Computed values

Crystal  Symmetry  Case  Functional  Remark  Result  experimental value
tetragonal CuIrBa2O6  I4/m, No. 87  +3% (100) biaxial strain  MACE-MPA-0 (machine-learned potential)  -  atomic volume 14.6 Å^3/atom  -
rhombohedral In4KRb3As4H4  R3m, No. 160  -  HSE06  doubtful  mh* (harmonic average over directions) 0.204 m₀  -
Ba2GeSe4  P21/m  -  r2SCAN  -  atomic volume 31.5 Å^3/atom  volume 30.72 Å³/atom (diffraction)
tetragonal V5Te2  I4/mmm, No. 139  -  rVV10  -  elastic stiffness constant C33 88.82 GPa; elastic stiffness constant C44 12.67 GPa; polycrystalline Poisson's ratio ν (Hill average) 0.313  -
orthorhombic C2Cl4N3P  Cmcm, No. 63  (010)-plane biaxial strain: +1.5%, cell clamped out of plane  rVV10  -  strain energy per atom 0.741 meV/atom; mean biaxial stress (tension positive) 0.393 GPa  -
Rb4O8ICl3  Imm2  +1% uniaxial strain along [010]  r2SCAN  -  calculated minimum direct band gap 1.940 eV  -
rhombohedral Ge3Bi2Se2Te4  R3m, No. 160  -  LDA  -  near-Fermi-level density of states (DOS, window half-width ≈ 0.4 eV) 0.221 states/eV per atom  -
triclinic Cd2ZnMg3S4Se2  P1, No. 1  -  PBEsol  -  E_f -1.01 eV per atom  -
monoclinic AgCuPO3  Pc, No. 7  -  PBEsol  -  density ρ 4.700 g/cm³; mean nearest-neighbor separation 1.720 angstrom; a 5.220 angstrom; unit-cell parameter b 7.463 angstrom; c 10.12 angstrom; lattice parameter β (conventional cell) 116.2 deg  -
RuCrSb2  Pmc21  spins up-up-down-down  r2SCAN  doubtful  ΔE relative to the FM-initialised state 97.34 meV per Cr atom  -
trigonal Zr5SSe8Te  P3m1, No. 156  -  rev-vdW-DF2  -  near-Fermi-level density of states (DOS, window half-width ≈ 0.4 eV) 0.198 states/eV per atom  -
ZrTaV6  Amm2  -  PBEsol  -  near-Fermi-level density of states (DOS, window half-width ≈ 0.2 eV) 1.582 states/eV per atom  -